DFT results

Compound & Space group & System & measured & Functional & Atomic volume [Å3/atom] \\
\hline
TiGa$_{3}$O$_{6}$ & No. 146 & - & - & vdW-DF-cx & 10.3 \\
SrTl & No. 221 & +1.2% biaxial strain in the (001) plane & unstrained SrTl (Pm-3m): volume 32.92 Å³/atom (diffraction) & DFT (PBEsol) & 33.1 \\
Pb2SeTe & R-3m & - & - & r²SCAN+rVV10 & 31.4 \\
ScCrO3 & R3c & no spin & - & DFT (PBE) & 10.4 \\
NaInGeS$_{4}$ & No. 173 & at 2 GPa & - & DFT (PBE) & 28.1 \\
FePd$_{6}$Au & No. 123 & +1.5% biaxial strain in the (110) plane & - & MACE-MPA-0 (machine-learned potential) & 15.7 \\
HfNbO4 & R-3m & +1.2% uniaxial strain along [0001] & - & DFT (PBE) & 10.7 \\
ordered Al$_{0.75}$In$_{0.25}$P & No. 215 & -1% uniaxial strain along [001] & - & PET-OMAD-S (machine-learned potential) & 21.5 \\
cubic perovskite KNiF3 & Pm-3m & - & - & PET-OMat-S (machine-learned potential) & 13.5 \\
LuZrPt4 & F-43m & - & - & DFT (PBEsol) & 17.4 \\
AlB$_{6}$N$_{4}$Sb$_{3}$ & No. 8 & - & - & AM05 & 12.1 \\
AgPbF$_{6}$ & No. 2 & - & - & SevenNet-l3i5 (machine-learned potential) & 18.8 \\
Re$_{2}$N & No. 194 & - & - & DFT (PBE) & 11.6 \\
FeCo$_{2}$ & No. 12 & - & - & MEAM (force field) & 11.4 \\
SnSi$_{3}$C$_{2}$Ge$_{2}$ & No. 156 & - & - & DFT (PBEsol) & 15.6 \\
ordered Hf$_{0.5}$Zr$_{0.5}$O$_{2}$ & No. 115 & +1.2% uniaxial strain along [001] & - & revPBE & 11.7 \\